Task: estimate the DFT-r2SCAN result for ScNi5 [Cmmm, no. 65].
Answer: ΔEf -0.21 eV/atom

Q: What does DFT-r2SCAN give for Cu2ZnSnS4 [I-42m] (remark: without LO-TO splitting)?
A: The ω_max(Γ) is 349 cm^-1.
In the lab, Cu2ZnSnS4 (I-4) shows a highest zone-centre phonon of 352 cm⁻¹ (single crystal, polarised Raman scattering).